As measured, GaP0.2As0.8 (alloy, F-43m) has a band gap of 1.65 eV (300 K, direct, electroreflectance).
Q: What does HSE06@PBE give for ordered GaP0.2As0.8 in Cm?
A: The calculated band gap is 1.49 eV.

Q: What does SevenNet-0 (machine-learned potential) give for ordered InGa0.5Al0.5O3 in R3?
A: The shear modulus (Hill average) is 67.87 GPa, the Young's modulus (Hill average) is 177.8 GPa, the elastic constant C11 is 296.9 GPa, the elastic constant C12 is 140.1 GPa, the elastic constant C13 is 89.24 GPa and the elastic constant C33 is 211.4 GPa.

Task: estimate the PET-MAD-S 1.6 (machine-learned potential) result for ordered AuCl0.5Br0.5 in Amm2.
Answer: formation energy -0.01 eV/atom

Measurements on InN (P63mc) find a volume of 15.39 Å³/atom (diffraction).
Q: What does RPBE give for rock-salt indium mononitride in Fm-3m?
A: The volume is 13.2 Å³/atom.

Task: estimate the r2SCAN meta-GGA result for NaV11O17 in Cm.
Answer: magnetic moment 0.07 μB/atom

Q: What does r2SCAN meta-GGA give for Hf2Zr3N5 in C2/m (+4.5% shear strain between [001] and [010])?
A: The density of states within about 0.2 eV of the Fermi level is 0.308 states/eV per atom.

Q: What does SevenNet-l3i5+D3(BJ) (machine-learned potential) give for Ga4TeSe2S in P3m1?
A: The elastic constant C44 is 5.40 GPa.

Q: What does rev-vdW-DF2 give for Ge2Sc2S5 in P-3m1?
A: The volume is 20.7 Å³/atom.

Task: estimate the Stillinger-Weber (force field) result for ordered Cd0.5Hg0.5Se0.5Te0.5 in P3m1.
Answer: lowest optical phonon at the zone centre (negative if imaginary) 32.92 cm⁻¹

Task: estimate the PET-OMat-S (machine-learned potential) result for indium gallium zinc oxide (InGaZnO4) in R3m (+0.75% [1-100] uniaxial strain).
Answer: volume 12.2 Å³/atom

Task: estimate the rev-vdW-DF2 result for boron antimonide (BSb) in P6_3/mmc.
Answer: volume 23.2 Å³/atom

Task: estimate the GGA-PBEsol result for Ti2HfSi3 in Cmmm (at 4 GPa).
Answer: volume 14.7 Å³/atom